First-principles data

compound & symmetry & method & shear modulus [GPa] & Young's modulus [GPa] & experimental value \\
\hline
Ba$_{3}$SiTe$_{5}$ & Pnma & r2SCAN+rVV10 & 14 & 37 & - \\
HfAl$_{2}$Ge & I4/mmm & r2SCAN & 73 & 182 & - \\
CaV$_{2}$O$_{4}$ & C222$_{1}$ & r2SCAN+U & 105 & 265 & - \\
BN & F$\bar{4}$3m & r2SCAN+rVV10 & 405 & 905 & shear modulus 410 GPa (zincblende, ceramic, resonance ultrasound spectroscopy with micromechanics correction), Young's modulus 850 GPa (cubic, polycrystal, bulk, 100 nm indent depth, nanoindentation) \\
CdTe$_{2}$ & Pnnm & r2SCAN & 11 & 32 & - \\
Tl$_{2}$MgNiAl$_{4}$F$_{18}$ & P$\bar{1}$ & r2SCAN & 48 & 113 & - \\
As$_{2}$SeS$_{2}$ & P2$_{1}$ & r2SCAN+rVV10 & 9 & 23 & - \\
CdGaAsSe & P3m1 & r2SCAN & 28 & 73 & - \\
KNa$_{3}$Ta$_{4}$Si$_{8}$O$_{28}$ & P1 & r2SCAN & 39 & 89 & - \\
CsDySb2Te5 & Pnma & r2SCAN+rVV10 & 14 & 37 & - \\
Cr1 La1 O4 & I41/amd, No. 141 & r2SCAN+U & 34 & 94 & - \\
Co$_{2}$Al$_{2}$GeO$_{8}$ & C2/m & r2SCAN+U & 107 & 272 & - \\
Cu$_{5}$NiGa$_{2}$S$_{8}$ & Imm2 & r2SCAN & 31 & 83 & - \\
InGa$_{3}$Sb$_{4}$ & P$\bar{4}$3m & r2SCAN & 30 & 76 & - \\
tetragonal perovskite TiSnO$_{3}$ & - & r2SCAN & 41 & 103 & - \\
Li$_{2}$Zr$_{3}$N$_{4}$ & R$\bar{3}$m & r2SCAN & 133 & 320 & - \\
Bi$_{3}$FeMo$_{2}$O$_{12}$ & C2/c & r2SCAN+U & 38 & 99 & - \\
Sn$_{2}$AsS & R$\bar{3}$m & PBEsol & 19 & 53 & - \\
CaN$_{4}$ & I4/mmm & r2SCAN & 26 & 69 & - \\
CaB$_{2}$O$_{4}$ & P6$_{3}$ & LDA & 87 & 223 & - \\
Al$_{4}$AsP$_{3}$ & Amm2 & r2SCAN+rVV10 & 49 & 125 & - \\
Föppl-structure Li$_{2}$O$_{2}$ & - & r2SCAN+rVV10 & 60 & 146 & - \\
HfTa$_{6}$Mo$_{5}$ & P4/mmm & PBEsol & 73 & 197 & - \\
Ba3Ir2O9 & R3m & r2SCAN & 34 & 87 & - \\